First-principles data

When PdIrSi2 in P4mm is calculated with PBEsol, the volume is 13.8 Å^3/atom.
When CO2-III is calculated with r2SCAN+D3(BJ), the volume is 13.9 Å^3/atom. Experiment gives CO2 (Pa-3) a volume of 14.82 Å³/atom (150 K, diffraction).
We ran r2SCAN on MgCd4O5 in I4/m (-1% uniaxial strain along [100]) and found that its volume is 12.4 Å^3/atom.
We ran r2SCAN on Hf3NbRh12 in Im-3m (at 4 GPa) and found that its volume is 14.6 Å^3/atom.
When Pt2Cu3Ag2 in R3m is calculated with r2SCAN, the volume is 14.4 Å^3/atom.
We ran PBEsol on body-centered cubic Nb and found that its volume is 17.5 Å^3/atom. As measured, it has a volume of 18.56 Å³/atom (diffraction).
We ran mBEEF on Mg2GeSe4 in Fd-3m (+1.5% biaxial strain in the (001) plane) and found that its volume is 23.4 Å^3/atom.
When RhZn2Ga in P2_1/m is calculated with PBEsol, the volume is 13.9 Å^3/atom.
When Ba2PtCu in R3m (-1.5% biaxial strain in the (0001) plane) is calculated with LDA, the volume is 32.6 Å^3/atom.
When AgCd2AlSe4 in Cm is calculated with PBEsol, the volume is 26.2 Å^3/atom.
When In5Ga3As8 in Pmm2 (Pmm2 order with 38% unlike pairs) is calculated with PBEsol, the volume is 26.1 Å^3/atom.
We ran PBEsol on Zr2TiCu3 in P4/mmm and found that its volume is 15.8 Å^3/atom.
We ran PBEsol on CoNiSi in Pnma (at 20 GPa) and found that its volume is 9.7 Å^3/atom.
When Sn2Hg2ZnSe5 in I-4m2 is calculated with PBEsol, the volume is 30.5 Å^3/atom.
When PbCd2ZnSe4 in Cm (+1.6% biaxial strain in the (010) plane) is calculated with MACE-MPA-0 (machine-learned potential), the volume is 30.9 Å^3/atom.
We ran PBEsol on TiMoTaC3 in P3m1 (-1% uniaxial strain along [0001]) and found that its volume is 10.3 Å^3/atom.